KMnCl3 (Pnma): calculated and measured properties

Néel temperature. Calculations give 77 K with r2SCAN+U. Measurements give 100 K (roughly) and 102 K (α).